Computed values

crystal  space group  system  theory  remark  result  measured
C3H3IO2  No. 64  -  PBEsol0  -  calculated direct band gap 4.420 eV  -
Nb4W2Mo3  P-3m1  -  PET-OMat-S (machine-learned potential)  -  volume 17 Å³/atom  -
H3Se2  No. 1  -  TASK  -  calculated band gap Eg 3.7 eV  -
Cu2LuO2ScSe2  No. 99  -  mBJ  doubtful  hole conductivity effective mass (directional harmonic mean) 0.844 m_0  -
AlGaLaZn2  No. 44  under 4 GPa  r2SCAN meta-GGA  -  volume 19 Å³/atom  -
Hf3S2Se2Te2  No. 156  strained +5.4% in shear between [1-100] and [0001]  MS2  -  calculated band gap Eg 0.0 eV  -
ZnGa2GeO6  R3  -  sX-LDA  -  calculated direct band gap 5.061 eV  -
AsAu2Cs4P  No. 38  -2.4% strain along [100], no Poisson relaxation  TASK  -  calculated direct band gap 1.770 eV  -
Co2GeSiSr  No. 107  with the lattice vectors of SrRh2SiGe  DFT-LDA  -  electronic DOS in a window of about ±0.2 eV centered on the Fermi energy 0.724 states/eV per atom; spin polarization around the Fermi energy 21.70 %; largest on-site spin moment 0.277 μ_B  -
ZnPbTi4N2  P-6m2  -  HSE06 hybrid DFT  -  volume 14 Å³/atom  -
Y3SiN  Cmcm  -  r2SCAN meta-GGA  -  electronic DOS in a window of about ±0.2 eV centered on the Fermi energy 0.814 states/eV per atom  -
AsFeMn2  No. 216  under uniaxial strain of -0.5% in the [111] direction  GGA-PBEsol  -  volume 11 Å³/atom  -
BrCa2I3  No. 164  -  HSE06+BSE  -  real part of the complex refractive index at 589 nm with excitonic effects 2.378  -
monoclinic Bi2O3  -  -  SevenNet-l3i5 (machine-learned potential)  -  volume 17 Å³/atom  volume 16.47 Å³/atom (diffraction)
hexagonal ZrO  P-62m  at 5 GPa  mBEEF  -  volume 13 Å³/atom  ZrO (Fm-3m) at ambient pressure: volume 12.33 Å³/atom (diffraction)
BiInS3  No. 160  with the lattice vectors of BiInSe3  r2SCAN+D3(BJ)  -  average electron effective mass 0.29 m_0  -